r2SCAN gives Cu2FeSiSe4 (I-42m) a D_calc of 5.19 g/cm³ and a cohesive energy per atom of 3.78 eV atom⁻¹.
DD-r2SCANH with spin-orbit coupling predicts that Fr2NaLaCl6 (Fm-3m) has a smallest vertical gap relative to the band gap Eg, both from DD-r2SCANH of 0.00 eV.
r2SCANh gives Li2BaGeS4 (I-42m) an E_f of -1.48 eV atom⁻¹.
r2SCAN predicts that U5C2S2 (R-3m) (remark: the crystal is unstable) has a reaction exothermicity with solid iron of 0.07 eV atom⁻¹.
PBE gives Ti2VIr3Ga3 (P63/mmc) a net magnetic moment μ of 0.00 μ_B/atom.
r2SCAN+rVV10 predicts that HgIBr (Pna21) has an E_f of -0.42 eV atom⁻¹.
r2SCAN+rVV10 predicts that beta-Pb3(PO4)2 has an E_f of -2.10 eV atom⁻¹. In experiments on Pb3(PO4)2 (C2/c), the formation enthalpy is -2.069 eV/atom (single crystal, 298 K).
r2SCAN+rVV10 predicts that NaBe4O4 (P-6m2) has a D_calc of 1.26 g/cm³, a ΔE vs. competing phases of 269 meV per atom, a cohesive energy per atom of 5.54 eV atom⁻¹ and a D(EF) of 0.11 per eV per atom.
PBE predicts that Sm2Zn7 (Cmcm) has a bulk elastic modulus of 68 GPa.
PBE predicts that fluorite EuF2 has a shear elastic modulus of 29 GPa and an elastic modulus (E) of 76 GPa. In the lab, it shows a shear modulus of 30.79 GPa (fluorite, single crystal, 300 K, Hill average of single-crystal constants, ultrasonic pulse).
PBE gives EuRh2Be2 (I4/mmm) an atomic volume of 16.1 Å³ per atom.
PBE predicts that TlAsO3 (Pbcm) has a computed direct gap Eg^dir of 2.94 eV.
r2SCAN+rVV10 predicts that Co3O2(BO3) ludwigite has a D_calc of 5.50 g/cm³, a ΔE vs. competing phases of 53 meV per atom and a cohesive energy per atom of 5.59 eV atom⁻¹.
PBE gives Be7B3O7N3 (Pmm2) a shear elastic modulus of 198 GPa and an elastic modulus (E) of 470 GPa.
PBE predicts that Pb2CoWO6 (R3) has an E_f of -1.44 eV atom⁻¹.
PBE predicts that TmNi4B4 (P42/n) has a bulk elastic modulus of 194 GPa.
r2SCAN+U gives Cs2NaFeF6 (P-3m1) an E_f of -2.91 eV atom⁻¹.
r2SCAN gives Cu2(SO4)3 (R-3) a D_calc of 3.34 g/cm³, a ΔE vs. competing phases of 38 meV per atom and a cohesive energy per atom of 4.09 eV atom⁻¹.
r2SCAN+rVV10 predicts that BiCuOS (P4/nmm) has an E_f of -0.81 eV atom⁻¹.
r2SCAN gives the (1 1 1) La3Zn surface (Pm-3m) a WF of 3.00 eV.
HSE06 gives CsLuSe2 (P-6m2) a computed direct gap Eg^dir of 2.92 eV.
DD-r2SCANH with spin-orbit coupling gives Ac2TeI4 (C2/m) a computed E_gap of 2.62 eV.
r2SCAN+U fit to orders, Monte Carlo predicts that VO2 (Pca21) has a Curie temperature from energy mapping of 247 K.
r2SCAN+U gives Rb2Mn3F6 (R-3m) (remark: the magnetic order is undecided) a net magnetic moment μ of 0.00 μ_B/atom.
r2SCAN predicts that Mn3Co6Sn2Sb (Immm) has a net magnetic moment μ of 1.35 μ_B/atom.
PBE predicts that Lu3O4Cl (R-3m) has an atomic volume of 15.4 Å³ per atom.
r2SCAN predicts that ThOF2 (P63/mmc) has an E_f of -4.35 eV atom⁻¹. Measurements on ThOF2 (phase not stated) find a formation enthalpy of -401 kcal/mol, or -4.35 eV/atom (298 K).
r2SCAN+rVV10 gives NiMn3S4 (Fmm2) a net magnetic moment μ of 0.38 μ_B/atom.
r2SCAN+rVV10 gives CsTc3Te3 (P63/m) (remark: the magnetic order is undecided) a net magnetic moment μ of 0.00 μ_B/atom.
r2SCAN gives Ba3MgSi2O8 (P-3m1) a computed direct gap Eg^dir of 5.72 eV.
r2SCAN predicts that Fe2N (P-1) has a largest local moment of 2.90 μ_B, a magnetisation μ0M of 1.19 T, a magnitude of the spin polarisation of the Fermi-level density of states of 33 % and a ferromagnetic stabilization energy relative to the lowest competing magnetic order of -46 meV per magnetic atom. Experimentally, Fe2N (Pbcn) has an ordered moment of 0.06 μB (for Fe, average moment per Fe). Experimentally, Fe2N (ζ, Pbcn) has a saturation moment per atom of 0.033 μB (0 K).
PBE gives NbS2 (R3m) a net magnetic moment μ of 0.00 μ_B/atom.